Computed values

DFT-LDA run on tetragonal Cd2HgSTe2 (space group I-4m2, #119) finished: average volume per atom = 30 Å³/atom
DFT-LDA run on monoclinic LuWN3 (space group P21/m, #11) finished: effective mass of electrons = 0.40 m0
GGA-PBEsol run on ZrHfMo (space group P3m1) finished: lowest zone-centre optic mode frequency (negative when imaginary) = 94.28 cm⁻¹, e-ph resistivity at 300 K (I ∥ ab) = 93.92 uOhm cm, c-axis resistivity due to electron-phonon scattering at 300 K = 32.14 uOhm cm, total EPC strength λ = 1.217, conduction-electron mean free path at 300 K = 2.088 nm
PBEsol+DMFT run on rhombohedral MgAl2TiO6 (space group R3, #146), under uniaxial strain of -1.2% in the [0001] direction finished: theoretical bandgap energy = 4.8 eV
GGA-PBEsol run on trigonal Y2Cu2GeSn (space group P3m1, #156) finished: theoretical bandgap energy = 0.0 eV
r²SCAN run on RbAg3Te2 (space group P-3m1), +0.8% biaxial strain in the (0001) plane finished: average volume per atom = 37 Å³/atom [experimental value: unstrained RbAg3Te2 (C2/m): volume 28.47 Å³/atom (diffraction)]
r²SCAN run on rhombohedral CdHg3ZnS5 (space group R3m, #160) finished: directional harmonic mean hole mass ⟨1/mh*⟩⁻¹ = 0.148 m0
PET-OMat-S (machine-learned potential) run on trigonal InGa3Al2Sb6 (space group P3m1, #156) (remark: without LO-TO splitting) finished: ω_max(Γ) = 306 cm⁻¹